DFT results

formula, symmetry, system, theory, remark, cell volume per atom [Å³ per atom], lab value
Ti2RhPtGa2, P-6m2, biaxially strained by +0.8% in the (0001) plane, GGA-PBEsol, -, 14.7, -
zinc-blende BeS, F-43m, -1% biaxial strain in the (110) plane, PET-OMat-S (machine-learned potential), -, 14.3, -
MgHf2N, C2/m, -, HSE, -, 17.2, -
Pb4SeTe3, Cmmm, -, PET-MAD-S 1.6 (machine-learned potential), -, 33.8, -
Sr3Ca3Pt3Ag2Au, C2, -, r²SCAN+SOC, -, 26.2, -
scandium niobate, C2/m, biaxially strained by +0.8% in the (001) plane, MACE-MPA-0 (machine-learned potential), -, 14.4, -
ZrAuZn2, P4/mmm, -, LAK, -, 18.2, -
NaLi2Ag3C6, R32, -, r²SCAN, -, 18.0, -
Mn5Co, P-62m, -, MACE-MPA-0 (machine-learned potential), -, 10.7, -
CsK2Sb, Fm-3m, -, r²SCAN, -, 40.4, -
dihafnium sulfide, P63/mmc, -1.2% [11-20] uniaxial strain, optPBE-vdW, -, 19.6, -
germanium, P-62m, -, LAK, -, 20.0, "Ge (Fd-3m): volume = 22.64 Å³/atom (298 K, diffraction)"
Ba3Mg2, P-3m1, -, PET-OMAD-S (machine-learned potential), -, 46.3, -
In4Al3As2Sb5, R3m, -, GGA-PBEsol, -, 30.3, -
TiMoSe4, P-6m2, -, r²SCAN+rVV10, -, 21.4, -
Cs4AgI3, Cmmm, -, MACE-MPA-0 (machine-learned potential), -, 58.9, -
Li6SbAs, P-6m2, 1 + 1 superlattice, PET-OMAD-S (machine-learned potential), -, 17.5, -
TaNbSiGe, Pmm2, -, AM05, -, 16.0, -
RbNaMg2P2, P4mm, -, PBEsol+D3(BJ), -, 23.1, -
ZrTiAg, P4/mmm, -, r²SCAN, -, 19.2, -
Cu3Ni3Sn2, Fmmm, biaxially strained by +3% in the (100) plane, HISS+SOC, doubtful: it relaxed to a cell whose proportions differ from the given one's by over 8%, 13.4, -
Ba2Fe2Rh2SbAs3, C2, -, HSE, -, 21.2, -
NbWAl, Fmm2, -, r²SCAN+SOC, -, 16.5, -
Mg6LaZr, P4/mmm, -, TPSS, -, 23.9, -